compound; symmetry; case; method; remark; result; experiment
Mg2Ga2S2Se3; No. 164; -; PET-OMat-S+D3(BJ) (machine-learned potential); -; volume 22 Å³ per atom; -
Hg8S6TeSe; No. 6; -; PBEsol; -; volume 27 Å³ per atom; -
Ca10CuAg; I4/mmm; -1.2% biaxial strain in the (110) plane; PBEsol; -; calculated electronic band gap 0.0 eV; -
Ga3AlP2As2; No. 42; sheared by +1.8% between the [010] and [001] axes; r2SCAN; -; low-frequency dielectric constant 12; -
CaMgAu2; C2/m; -; r2SCAN+D3(BJ); -; average DOS within approximately ±0.4 eV of the Fermi level 0.418 states/eV per atom; -
CoSnCl5F; No. 1; P = 1 GPa; r2SCAN+rVV10; -; magnetic moment per atom 0.4 μ_B/atom; -
CsCl-type CoSi; -; (001)-plane biaxial strain: -2.25%, cell clamped out of plane; PBEsol+DMFT; -; "largest persistent d-electron local moment in the paramagnet 0.237 μ_B; maximum instantaneous local moment of a d shell 1.298 μ_B; effective mass enhancement 1.420"; -
rhombohedral perovskite LaAlO3; -; (10-10) plane strained biaxially by +0.8%; PBEsol; -; "lowest ω_opt(Γ) (< 0 if imaginary) 49.54 cm⁻¹; isotropic average of the lattice thermal conductivity tensor at 300 K 8.194 W m-1 K-1; Tr(κL)/3 at 300 K with zero isotopic mass variance 8.201 W m-1 K-1"; unstrained LaAlO3 (R-3c): thermal conductivity 0.32 W/(cm K) (single crystal, substrate at superconducting YBCO bolometer operating temperature)
MgHgZn2S4; P3m1; -; HSE06; -; "calculated lowest direct bandgap 2.008 eV; hole effective mass (harmonic mean over directions) 0.520 m_0"; -
Nb; No. 70; (010) plane strained biaxially by +1.5%; MGGAC; -; "average DOS within approximately ±0.2 eV of the Fermi level 1.051 states/eV per atom; average electron speed at the Fermi level 5.661 10⁵ m/s"; -
Na4BrCl3; Pm-3m; -; PBEsol; -; calculated electronic band gap 4.7 eV; -
HfTi3N2 (hafnium titanium nitride); No. 74; -; MACE-MPA-0 (machine-learned potential); -; ΔEf -1.3 eV/atom; -
SiC; No. 24; P = 20 GPa; PBEsol; -; volume 10 Å³ per atom; SiC (R3m) at ambient pressure: volume 10.35 Å³/atom (diffraction)
MgB2GeN4; No. 121; -; PET-OMat-S (machine-learned potential); -; "arithmetic mean of the Voigt and Reuss shear moduli 133.1 GPa; modulus of elasticity (Hill average) 335.1 GPa; elastic constant C11 334.0 GPa; elastic constant C12 173.8 GPa; elastic constant C13 161.5 GPa; elastic constant C33 434.4 GPa"; -
Ta-Al-Cu compound TaAlCu4; No. 216; -; PBEsol; -; "average DOS within approximately ±0.2 eV of the Fermi level 0.876 states/eV per atom; arithmetic mean of the Voigt and Reuss shear moduli 56.47 GPa; modulus of elasticity (Hill average) 152.9 GPa; elastic constant C11 225.7 GPa; elastic constant C12 149.6 GPa; elastic constant C44 73.62 GPa"; -
Ba2PdO4 (barium palladium oxide); No. 65; -; LDA; -; volume 18 Å³ per atom; -
Ca2Hf3O8; C2/m; +0.75% shear strain between [100] and [010]; PBEsol; -; "E_strained − E_unstrained 0.082 meV per atom; shear stress τ 0.253 GPa"; -
PbGe (lead germanide); No. 156; -; HSE06; -; volume 30 Å³ per atom; -
Al4NP2As; No. 160; -; r2SCAN; doubtful; cell length c 36.71 Å; -
SSe2; No. 92; -; HSE06; -; ΔEf 0.4 eV/atom; -
Sc-Pd-Bi compound ScPdBi; No. 216; lattice fixed to that of LaPdBi; B3LYP; doubtful: the run may have ended in a false, metastable or unconverged electronic or spin state; calculated electronic band gap 0.3 eV; -
Ga3P2Sb; No. 119; (001) plane strained biaxially by +1.6%; r2SCAN; -; "isotropic average of the lattice thermal conductivity tensor at 300 K 26.18 W m-1 K-1; lattice thermal conductivity perpendicular to the c axis at 300 K 30.00 W m-1 K-1; Tr(κL)/3 at 300 K with zero isotopic mass variance 27.07 W m-1 K-1"; -
In2Ga3P4As; No. 44; -; PET-OMat-S+D3(BJ) (machine-learned potential); -; "isotropic aggregate VS 2.859 km/s; θD from the mean sound velocity 334.5 K"; -
ZrTiAs (zirconium titanium arsenide); No. 139; P = 5 GPa; HSE06; without LO-TO splitting; highest phonon wavenumber at q = 0 (without LO–TO splitting) 384 cm⁻¹; -